DFT results

PBE+D3(BJ) gives WMo2S4Se2 (Cm, monoclinic) (+1.5% uniaxial strain parallel to [010]) a longest Mo bond length in the first coordination shell of 2.534 Å and an average transverse strain of -0.332 %.
PBEsol predicts that Sc3TaO7 (Cmmm) has a hole conductivity effective mass (directional harmonic mean) of 0.718 mₑ.
MACE-MPA-0 (machine-learned potential) predicts that hcp Lu (remark: without LO-TO splitting) has an ω_max(Γ) of 71 1/cm.
rVV10 predicts that CdSiSeTe2 (R3m, rhombohedral) (biaxially strained by -1.2% in the (0001) plane) has a strain energy E_s of 2.028 meV per atom and an avg. in-plane stress (+ = tension) of -1.087 GPa.
TPSS gives fluorite-type SiO2 (Fm-3m, cubic) (remark: doubtful: it includes the strain energy of another functional's geometry) a ΔE vs. anatase of 1027 meV per atom.
PBEsol predicts that zinc indium gallium oxide (Zn2InGaO5) (P63/mmc, hexagonal) (biaxially strained by -1.5% in the (0001) plane) has a strain energy E_s of 4.775 meV per atom and an avg. in-plane stress (+ = tension) of -4.232 GPa.
PBEsol predicts that Cd2AsCl (P3m1) (at 6 GPa) has a lattice parameter a of 4.490 Å, a cell length c of 5.418 Å, a ρ_calc of 5.883 g/cm3, an average nearest-neighbour interatomic distance of 2.593 Å, a min. Cl–1NN distance of 2.593 Å and a longest Cl bond length in the first coordination shell of 2.709 Å.
PET-MAD-S 1.6 (machine-learned potential) predicts that Sc2PBr (P4/mmm, tetragonal) has a K_0 of 82 GPa.
PBE+D3(BJ) predicts that zirconium molybdenum sulfide (ZrMoS4) (P-6m2, hexagonal) (+0.8% uniaxial strain parallel to [0001]) (remark: doubtful) has a N(E) within ~0.2 eV of E_F of 0.166 states/eV per atom.
PBE gives Ca2CoGa3 (Fmmm) a magnetization M of 0.00 μB/atom.
r²SCAN+D4 gives K3NaTe2O6 (P-3, trigonal) (biaxially strained by -3.6% in the (0001) plane) a volume of 16.9 Å³/atom.
PBEsol gives gamma′-Cu3Al a N(E) within ~0.2 eV of E_F of 0.317 states/eV per atom.
PBEsol predicts that Cu2AsCl (P3m1, trigonal) has a N(E) within ~0.2 eV of E_F of 0.375 states/eV per atom and a mean Fermi velocity ⟨v_F⟩ of 4.986 10⁵ m/s.
rev-vdW-DF2 predicts that SnWS2Se2 (P3m1, trigonal) has a ρ_calc of 6.564 g/cm3, an average nearest-neighbour interatomic distance of 2.551 Å, a lattice parameter a of 3.550 Å, a cell length c of 12.16 Å and an avg. NN distance at the W site (6 neighbors) of 2.532 Å.
PET-MAD-S 1.6 (machine-learned potential) predicts that LiFeP (P4/nmm) (+1.5% uniaxial strain along [001]) (remark: without LO-TO splitting) has an ω_max(Γ) of 410 1/cm.
r²SCAN predicts that NaFe2Ge3O9 (P-1, triclinic) has a maximum spin magnetic moment on a single atom of 4.060 μB.
rev-vdW-DF2 gives Nb2Sn2S5Se3 (Cm, monoclinic) a formation energy from the elements of -0.69 eV/atom.
PET-MAD-S 1.6 (machine-learned potential) predicts that CaC2-type BaO2 has a volume of 16.5 Å³/atom. Experiment gives it a volume of 16.33 Å³/atom (diffraction).
WC gives a two-dimensional (2D) nanosheet of vanadium tin sulfide (VSn3S8) a N(E) within ~0.2 eV of E_F of 0.337 states/eV per atom, a spin polarisation near the Fermi level of 94.65 % and a maximum spin magnetic moment on a single atom of 0.864 μB.
PBE predicts that calcium zirconium oxide (CaZrO3) (P3m1, trigonal) (biaxially strained by +2% in the (0001) plane) has a strain energy E_s of 8.956 meV per atom and an avg. in-plane stress (+ = tension) of 5.455 GPa.
PBEsol predicts that FeCo3 intermetallic (Pmmm, orthorhombic) (+2% uniaxial strain parallel to [010]) has a longest Fe bond length in the first coordination shell of 2.488 Å and an average transverse strain of -0.736 %.
r²SCAN gives calcite-type InBO3 (R-3c) an average electron effective mass of 0.44 mₑ.
LDA (VWN) predicts that CuPt-ordered InGaSb2 (R3m) (remark: doubtful: it includes the strain energy of another functional's geometry) has an energy relative to the P3m1 phase of -2.08 meV per atom.
PBEsol gives PtGeSeTe (R3m, rhombohedral) a ρ_calc of 9.471 g/cm3, an average nearest-neighbour interatomic distance of 2.689 Å, a lattice parameter a of 3.939 Å, a cell length c of 18.56 Å and an avg. NN distance at the Pt site (3 neighbors) of 2.650 Å.